Simulation summary

[PBE+D3(BJ)] HfPtSe4 (space group No. 10): lattice constant a = 5.895 Å, unit-cell edge length b = 3.739 Å, lattice parameter c = 6.101 Å, mass density = 8.520 g/cc, average distance from each atom to its closest neighbor = 2.574 Å, conventional-cell β = 92.21 °
[HSE06@PBE] CdBi4Te7 (space group No. 164), lattice fixed to that of GeBi4Te7: calculated minimum direct energy gap = 0.682 eV
[PBEsol] AuCu5Sn4Bi2 (space group Cm), -2.25% biaxial strain in the (001) plane: mean density of states in a window of roughly ±0.4 eV centred on EF = 0.371 states/eV per atom, average of the two in-plane principal stresses (tension taken as positive) = -3.593 GPa
[PBE] YScB2O6 (space group No. 148), under biaxial strain of +2% in the (0001) plane: strain component in the direction normal to (0001) = -2.236 %
[PBE] Ca3ZnO4 (space group No. 221) (remark: doubtful): orientationally averaged effective hole mass (harmonic average) = 1.120 m₀
[LAK] VMoN2 (space group No. 194), under biaxial strain of -0.8% in the (0001) plane: mean density of states in a window of roughly ±0.2 eV centred on EF = 0.260 states/eV per atom
[PBEsol] ordered CsGeCl1.5Br1.5 (space group No. 8), at a pressure of 1 GPa: volume per atom = 30.3 Å³ per atom
[PBEsol] ZrGeSi2O8 (space group Imm2): average electron effective mass = 0.43 m₀
[GLLB-SC] ordered Ge0.5Si0.5O2 (space group No. 65), under biaxial strain of +1% in the (001) plane: calculated minimum direct energy gap = 5.235 eV
[PBE+D3(BJ)] WSn2ReS8 (space group P3m1): E_f = -0.39 eV/atom
[PBE] Hf2GeO6 (space group No. 71): mass density = 9.273 g/cc, average distance from each atom to its closest neighbor = 2.138 Å, lattice constant a = 3.520 Å, unit-cell edge length b = 5.012 Å, lattice parameter c = 10.67 Å, mean distance d_avg of the 8 nearest atoms from the Ge site = 2.128 Å
[LDA] In2GaP3 (space group No. 8): orientationally averaged effective hole mass (harmonic average) = 0.149 m₀
[PBE] Ti4Cu5Ni (space group No. 123), lattice fixed to that of Ti4Co5Ni (remark: doubtful): mean density of states in a window of roughly ±0.2 eV centred on EF = 0.895 states/eV per atom, max. atomic spin moment ms = 0.533 Bohr magnetons
[AM05] CaZn2Pb2 (space group P4/nmm): E_f = -0.09 eV/atom
[PET-OMAD-S (machine-learned potential)] Nb3B4 (space group Immm), -1% biaxial strain in the (001) plane: volume per atom = 10.2 Å³ per atom [measured: unstrained Nb3B4 (Immm): volume = 10.97 Å³/atom (diffraction)]
[PET-OMat-S (machine-learned potential)] VTiCoSi2 (space group No. 119): lowest ω_opt(Γ) (< 0 if imaginary) = -80.73 cm^-1
[rev-vdW-DF2] W3SnS8 (space group Imm2): mean density of states in a window of roughly ±0.4 eV centred on EF = 0.195 states/eV per atom
[r²SCAN] CsSnI2Br perovskite (space group No. 123): E_f = -1.27 eV/atom
[PBEsol] ordered SnS1.25Se0.75 (space group No. 8), -0.8% uniaxial strain parallel to [100] (remark: doubtful): orientationally averaged effective hole mass (harmonic average) = 0.551 m₀
[SCAN] Fe5Pt3 (space group No. 229): net magnetization = 2.11 μ_B/atom
[LDA] GeSb2SeTe3 (space group Cm), -1% biaxial strain in the (010) plane: volume per atom = 28.0 Å³ per atom
[rev-vdW-DF2] 1T-SnSe2, -1% uniaxial strain parallel to [1-100]: calculated minimum direct energy gap = 0.518 eV [measured: unstrained SnSe2 (P-3m1): smallest direct gap = 1.62 eV (optical measurement)]
[r²SCAN] ZrWMo2N4 (space group P2/m), +3% uniaxial strain along [010]: lattice constant a = 4.947 Å, unit-cell edge length b = 3.013 Å, lattice parameter c = 5.743 Å, mass density = 10.15 g/cc, average distance from each atom to its closest neighbor = 2.189 Å, min. Mo–1NN distance = 2.204 Å
[MACE-MPA-0 (machine-learned potential)] WTiO4 (space group No. 65) (remark: doubtful: it relaxed to a cell whose proportions differ from the given one's by over 8%; without LO-TO splitting): ω_max(Γ) = 666 cm^-1
[RPBE] YNbO4 (space group Cmmm) (remark: doubtful: it includes the strain energy of another functional's geometry): E_f = -2.88 eV/atom
[PBE] PbO, freestanding sheet, uniaxial strain εyy = -3%, y in-plane and ⊥ shortest lattice vector: CBM depth below vacuum = 2.00 eV
[LDA] Ti4S2Se3Te3 (space group P3m1): mean density of states in a window of roughly ±0.4 eV centred on EF = 0.748 states/eV per atom
[PBE] Ba7Cr2Al2Ge9 (space group No. 42): max. atomic spin moment ms = 3.260 Bohr magnetons
[WC] Cd2Mn3O8 (space group No. 12): E_f = -1.77 eV/atom
[PBEsol] MgZnO2 (space group Cm), Cm order with 50% unlike pairs: mass density = 4.261 g/cc, average distance from each atom to its closest neighbor = 1.968 Å, lattice constant a = 11.76 Å, unit-cell edge length b = 3.270 Å, lattice parameter c = 7.621 Å, conventional-cell β = 103.8 °
[rev-vdW-DF2] TaMoPt2Se8 (space group No. 187), +0.8% uniaxial strain parallel to [1-100]: volume per atom = 21.3 Å³ per atom
[PET-OMat-S (machine-learned potential)] Pd3Sn (space group No. 59), under biaxial strain of +1.6% in the (100) plane: strain energy = 5.415 meV atom⁻¹, average of the two in-plane principal stresses (tension taken as positive) = 3.137 GPa